Calculated properties

half-Heusler ScRhTe by HSE06 (remark: without LO-TO splitting) → highest-frequency Γ mode without LO–TO splitting 228 cm⁻¹
SrMg2PtGa (I4mm) by PBEsol → density of states within about 0.2 eV of the Fermi energy 0.523 states/eV per atom, intraband plasma frequency ω_p (isotropic average) 5.432 eV, in-plane Drude plasma frequency 5.237 eV, c-axis unscreened plasma energy 5.802 eV, ρ_0λ averaged over transport directions 12.27 10⁻¹⁶ Ω m², ρλ figure of merit for basal-plane transport 12.43 10⁻¹⁶ Ω m²
BeO (F-43m) by DD-RSH-CAM → calculated minimum vertical band gap 11.63 eV [measured: BeO (P63mc): band gap 10.6 eV]
CsRbLu2O4 (P-6m2, hexagonal) by PBEsol → average volume per atom 16.5 A^3/atom
TiIrSi (P-62m, hexagonal) by PBEsol+DMFT → largest persistent d-electron local moment in the paramagnet 0.140 Bohr magnetons, instantaneous d-shell moment (maximum over sites) 1.593 Bohr magnetons, quasiparticle mass enhancement factor m*/m_b 1.128
SnSTe (I212121, orthorhombic), uniaxial [100] strain of -3%, laterally clamped by PBEsol → calculated minimum vertical band gap 0.340 eV
Mg4ZnSe2Te3 (R3m) by PET-OMat-S (machine-learned potential) → E_f -0.88 eV/atom
Ti (P6/mmm, hexagonal) by GFN1-xTB (tight binding) (remark: without LO-TO splitting) → highest-frequency Γ mode without LO–TO splitting 281 cm⁻¹
BaSrCdSb2 (Cm) by SCAN (remark: doubtful: it includes the strain energy of another functional's geometry) → E_f -0.98 eV/atom
SnSiC (Imm2), on the lattice of GeSiC by HSE06 → minimum optical phonon frequency ω_min at the Γ point (imaginary modes negative) 46.82 cm⁻¹
CsCl-type CoHf, fixed CoIn cell by r2SCAN → density of states within about 0.2 eV of the Fermi energy 0.409 states/eV per atom, average band velocity magnitude at E_F 5.919 10⁵ m/s, spin polarisation of the electronic states near the Fermi level 62.88 %, maximum local spin moment 1.341 Bohr magnetons
In2Al2AsSb3 (R3m, rhombohedral), fixed In2Al2PSb3 cell by optB86b-vdW → density of states within about 0.2 eV of the Fermi energy 0.037 states/eV per atom
Bi3O4I (P4/mmm) by PBEsol → calculated minimum vertical band gap 1.854 eV
Al5P2As2Sb (R3m, rhombohedral) by PBEsol → calculated minimum vertical band gap 0.722 eV
TiNbSiC (P63mc, hexagonal) by PET-MAD-S 1.6 (machine-learned potential) → K_0 176 GPa
Sr6ZrO8 (Fm-3m, cubic) by rigid-ion Morse (force field) → VRH shear modulus G 40.35 GPa, E_VRH 101.7 GPa, elastic stiffness c11 139.9 GPa, elastic stiffness c12 36.23 GPa, elastic stiffness c44 34.10 GPa, ν (Hill average) 0.261
Bi4Se3O4 (Amm2), -3.6% biaxial strain in the (010) plane by PBEsol → calculated minimum vertical band gap 1.085 eV
Ga2Al3P5 (R3m), at 2 GPa by Hartree-Fock → calculated minimum vertical band gap 9.052 eV
chalcopyrite AgAlS2 (I-42d, tetragonal), uniaxial strain ε = -2% along [001] by r2SCAN → average volume per atom 21.1 A^3/atom [measured: unstrained AgAlS2 (I-42d): volume 20.80 Å³/atom (diffraction)]
Ga2SiS (I-42d, tetragonal) by r2SCAN → calculated minimum vertical band gap 1.865 eV
Sr2TlGa3P4 (Cm) by r2SCAN → average volume per atom 23.7 A^3/atom
Li2TlPO4 (I-42m), -1% uniaxial strain along [100] by PET-MAD-S 1.6 (machine-learned potential) → minimum optical phonon frequency ω_min at the Γ point (imaginary modes negative) 42.79 cm⁻¹
Ca2VO3 (C2/m, monoclinic) by optB86b-vdW → magnetic moment 0.00 Bohr magnetons per atom
Ag2TiSeTe2 (Cmc21, orthorhombic) by r2SCAN → minimum optical phonon frequency ω_min at the Γ point (imaginary modes negative) 21.45 cm⁻¹
KH4WNS4 (I-4, tetragonal) by r²SCAN+D3(BJ) → calculated minimum vertical band gap 2.244 eV
Ga4SnAs2Se (I-42m, tetragonal) by HSE06 → a-axis lattice constant 5.823 Å, lattice parameter c 11.78 Å, crystallographic density D_x 5.207 g/cc, mean nearest-neighbour (NN) spacing 2.511 Å, average distance from Ga to its 4 nearest neighbors 2.532 Å
Mg2Zn2S3Se (Pm), +0.8% uniaxial strain along [010] by r²SCAN0 → calculated E_g 4.43 eV
As3PS6 (P21) by r²SCAN+D3(BJ) → E_f -0.24 eV/atom
Y6MoO12 (R-3, rhombohedral) by PBEsol (remark: doubtful) → CBM effective mass 3.39 m_0
Ti6Al3C2N (Cm, monoclinic), +2.4% isotropic strain within the (010) plane by LDA → density of states within about 0.4 eV of the Fermi energy 0.491 states/eV per atom
Mo2GaC (P63/mmc, hexagonal), fixed Hf2GaC cell by PBEsol → density of states within about 0.2 eV of the Fermi energy 0.797 states/eV per atom
TiZr2 (I4/mmm) by optB86b-vdW → density of states within about 0.2 eV of the Fermi energy 1.495 states/eV per atom, average band velocity magnitude at E_F 2.767 10⁵ m/s